DFT results

Calculations on WMoO6 in Pmc21 with rev-vdW-DF2 yield an electron band mass of 0.80 m0.

With LDA, we obtain for W4MoN5 in Amm2 (remark: doubtful: it includes the strain energy of another functional's geometry) an enthalpy of formation of -0.54 eV atom⁻¹.

With SevenNet-0 (machine-learned potential), we obtain for Sc_Zr in trigonal Ta2ZrC3 in #164 (site fraction 1/4) a substitution energy E_sub of -0.01 eV.

With LDA, we obtain for rhombohedral SnTiCd2O6 in #146 a volume of 12.1 Å^3/atom.

Calculations on rhombohedral ordered LiZnP0.5As0.5 in #160 (+1.2% biaxial strain in the (0001) plane ({111} of the parent cubic lattice)) with HSE06 yield a calculated maximum gap around the Fermi energy of 1.765 eV and a calculated HOMO-LUMO energy gap ΔE_HL of 1.765 eV.

Calculations on a neutral F vacancy in Cs2MnF6 in Fm-3m (36-atom cell) with PBEsol yield a mean outward relaxation of the nearest neighbours around the defect of -0.026 Å and a largest displacement of a host atom of 0.232 Å.

With PBE, we obtain for a (010)-oriented monoclinic ordered In0.5Ga0.5N surface in #8 (slab thickness = 5.1 Å) an EA of 4.75 eV.

With PBEsol, we obtain for a (001)-oriented monoclinic CoFe4 surface in #15 (slab thickness = 6.6 Å) (remark: doubtful) an electronic DOS in a window of about ±0.2 eV centered on the Fermi energy of 2.026 states/eV per atom.

As measured, Zn2MgO3 (alloy, P63mc) has a band gap of 3.99 eV (film, optical transmission). Calculations on monoclinic Zn2MgO3 in #4 with PBEsol yield a calculated maximum gap around the Fermi energy of 1.284 eV and a calculated HOMO-LUMO energy gap ΔE_HL of 1.284 eV.

With LDA (VWN), we obtain for a two-dimensional structure of rhombohedral TaSTe in #160 (1L) an electronic DOS in a window of about ±0.2 eV centered on the Fermi energy of 0.789 states/eV per atom.

Calculations on a two-dimensional structure of epsilon-indium monoselenide (1L) with PBE+D3 yield an enthalpy of formation of -0.48 eV atom⁻¹.

With PBE, we obtain for Hg5SSe2Te2 in R3m a volume of 32.4 Å^3/atom.

With LDA, we obtain for a two-dimensional structure of monoclinic InAgCl4 in #12 (2-layer slab) an IP of 6.81 eV.

With LDA, we obtain for a (010)-oriented orthorhombic MoNb surface in #65 (slab thickness = 11.5 Å) (remark: doubtful) an electronic DOS in a window of about ±0.2 eV centered on the Fermi energy of 0.848 states/eV per atom.

Calculations on the (100) surface of NiFe in Pmmn (3.8 Å film) with PBEsol yield a mean nearest-neighbour (NN) spacing of 2.355 Å, a film thickness (nucleus to nucleus) of 2.362 Å and a minimum distance between any two atoms of 2.311 Å.

With PET-OMAD-S (machine-learned potential), we obtain for a (11-20)-oriented rhombohedral LuCsS2 surface in #166 (slab thickness = 4.0 Å) a surface formation energy of 0.29 J m⁻².

As measured, bulk AlN (zinc blende, F-43m) has a band gap of 5.34 eV (indirect). Calculations on a (110)-oriented 3C-aluminum nitride surface (slab thickness = 9.3 Å) with r2SCAN yield a calculated VBM–CBM gap of 3.15 eV.

With PBE, we obtain for a two-dimensional structure of monoclinic W2NbS6 in #8 (2-layer slab) an E_vac − E_F of 5.80 eV.

Calculations on a (100)-oriented tetragonal ordered GaP0.4As0.4Sb0.2 surface in #119 (slab thickness = 4.0 Å) with PBEsol yield a surface formation energy of 0.57 J m⁻².

Calculations on a (10-10)-oriented trigonal Al3Pt2 surface in #164 (slab thickness = 3.6 Å) with PBEsol yield a mean nearest-neighbour (NN) spacing of 2.460 Å, a film thickness (nucleus to nucleus) of 2.310 Å and a minimum distance between any two atoms of 2.440 Å.

Calculations on a (11-20)-oriented hexagonal CuCo surface in #187 (slab thickness = 3.7 Å) with r2SCAN yield an electronic DOS in a window of about ±0.2 eV centered on the Fermi energy of 0.517 states/eV per atom, a spin polarization near E_F of -40.35 % and a highest spin magnetic moment among all atomic sites of 2.011 Bohr magnetons.

Calculations on orthorhombic GaAlIn4P4As2 in #21 with PET-OMat-S (machine-learned potential) yield a bulk modulus of 60 GPa.

With PBE, we obtain for a neutral F interstitial in Ba2TiPbO6 in P4mm (30-atom cell, from the pure elements) a defect formation enthalpy ΔH_f of -0.65 eV.

Calculations on a neutral C vacancy (site 1 of 2) in Si5C3Ge2 in C2 (30-atom cell, from the pure elements) with PBE (remark: doubtful: it includes the strain energy of another functional's geometry) yield a defect formation enthalpy ΔH_f of 2.15 eV.

Calculations on a (11-20)-oriented rhombohedral SnPb4Se5 surface in #166 (slab thickness = 6.4 Å) with PBE yield an E_vac − E_F of 4.13 eV.

With PBE+D3(BJ), we obtain for monoclinic Ga3SeS2 in #12 a lowest zone-center optical phonon frequency (negative if imaginary) of 62.24 1/cm.

Calculations on As_S (next to 2 Cd and 2 Hg) in orthorhombic ordered Cd0.2Hg0.8S in #44 (with 20% arsenic) with r2SCAN yield a lattice parameter along the a axis of 4.100 Å, a lattice parameter b of 21.11 Å, a lattice parameter c of 6.096 Å, an average bond length at the dopant site (4 nearest neighbors) of 2.599 Å and a ΔV_atom/V_atom of 1.384 %.

Calculations on Sb_Sn in Nb2CSn MAX phase (with 25% antimony) with MS2 yield an electronic DOS in a window of about ±0.4 eV centered on the Fermi energy of 0.481 states/eV per atom.

Calculations on a two-dimensional structure of 1T-hafnium diselenide (1L) with HSE06@PBE yield an IP of 6.00 eV.

With PBEsol, we obtain for monoclinic InSc2YN4 in #12 an electron band mass of 0.42 m0.

Calculations on the (100) surface of WMoSi4 in Cmmm (4.5 Å film) with LDA yield an E_vac − E_F of 4.53 eV.

Calculations on HfTiN2 in P4/mmm with PET-MAD-S 1.6 (machine-learned potential) yield a volume of 10.7 Å^3/atom.